DFT results

Formula; Space group; System; Functional; Remark; Volume [Å³/atom]; measured
Pb4 Pt1; Ccce, orthorhombic; -; LDA; -; 26.1; Pb4 Pt1 (P4/nbm): volume 26.55 Å³/atom (diffraction)
Co1 Ni4 Si10; Immm, orthorhombic; -; PW91; -; 13.5; -
In1 N1; -; +1.5% biaxial strain parallel to (0001); LAK; -; 16.5; unstrained In1 N1 (P63mc): volume 15.39 Å³/atom (diffraction)
Cd3SSeTe; P3m1; +3% biaxial strain in the (0001) plane; Stillinger-Weber (force field); -; 29.8; -
BaFe2ZrO6; R3; -; MACE-MPA-0 (machine-learned potential); -; 12.9; -
Hf1 O4 Zr1; Pc, monoclinic; -; SevenNet-0 (machine-learned potential); -; 11.5; -
MoC; P63mc; -; PBEsol; -; 11.7; -
Mo; -; -; PBEsol; -; 15.3; volume 15.58 Å³/atom (diffraction)
Mn2 Sb1; P4/nmm, tetragonal; (100)-layered antiferromagnetic order; PBEsol; -; 14.8; Mn2 Sb1 (P4/nmm): volume 18.17 Å³/atom (diffraction)
Pt1 Si1 Ti1; Pnma, orthorhombic; -; SevenNet-l3i5 (machine-learned potential); -; 15.0; -
Ni2AgSn; Fm-3m; -; MACE-MPA-0 (machine-learned potential); -; 14.7; -
O2 Si1; I-4, tetragonal; -; MACE-MPA-0 (machine-learned potential); doubtful; 16.6; O2 Si1 (P3221): volume 12.56 Å³/atom (diffraction)
Mg1 O2 Sn1; P4mm, tetragonal; -; r²SCAN+D3(BJ); -; 17.3; -
O3 Pb1 Zr2; P-6m2, hexagonal; under 6 GPa; PET-OMat-S (machine-learned potential); -; 14.0; -
Ti2MoMn; P2/m; -; PBE; -; 14.6; -
K3 Nb2 O9 Ta1; Cm, monoclinic; -2% biaxial strain parallel to (100); PBEsol; -; 12.5; -
Mg1 Mo1 O6 Pb2; I4/m, tetragonal; -; revPBE+U; -; 13.3; -
Ag1 Cu2 N1; P4/mmm, tetragonal; -; PET-OMat-S (machine-learned potential); -; 15.8; -
La6AgIn; P-6m2; -; MACE-MPA-0 (machine-learned potential); -; 31.8; -
O2 Ti1; Pnma, orthorhombic; -; GFN1-xTB (tight binding); doubtful: it relaxed to a cell whose proportions differ from the given one's by over 8%; 14.8; O2 Ti1 (P42/mnm): volume 10.39 Å³/atom (diffraction)
Hf1 Ni1 O8 Ta2; P2, monoclinic; -; MACE-MPA-0 (machine-learned potential); -; 11.8; -
Al2 N5 Sc3; I4/mmm, tetragonal; -; PBEsol; -; 10.2; -
Pb1 Se1; Cmcm, orthorhombic; -; GFN1-xTB (tight binding); doubtful: it relaxed to a cell whose proportions differ from the given one's by over 8%; 25.9; Pb1 Se1 (Fm-3m): volume 28.45 Å³/atom (120 K, diffraction)
Cu1 Ga1 Te2; P4/mmm, tetragonal; -; PBEsol; -; 21.9; -
cubic SrTiO3; Pm-3m; -3% biaxial strain in the (111) plane; PET-MAD-S 1.6 (machine-learned potential); -; 11.4; unstrained SrTiO3 (Pm-3m): volume 11.85 Å³/atom (diffraction)
Ge2Si3; Imm2; +0.5% uniaxial strain along [001]; PET-OMat-S (machine-learned potential); -; 21.7; -
Ag2 Cu1 In1; P4/mmm, tetragonal; -; PBEsol; -; 16.4; -
Al1 Pt1 Y1; P-62m, hexagonal; -; LDA; -; 18.8; -
P2 S6 Ti1; Fdd2, orthorhombic; -; MACE-MPA-0 (machine-learned potential); -; 26.7; volume 24.13 Å³/atom (diffraction)
Ti2Ag; I4/mmm; -1% biaxial strain in the (001) plane; PET-OMat-S (machine-learned potential); -; 17.2; -
Ce1 La1 Sb2 Te2; P4mm, tetragonal; -1.5% uniaxial deformation along [100]; PET-OMat-S (machine-learned potential); -; 30.4; -
Ge1 N3 O2 Y3; Fmm2, orthorhombic; -0.75% biaxial strain parallel to (001); CHGNet 0.3.0 (machine-learned potential); -; 13.1; -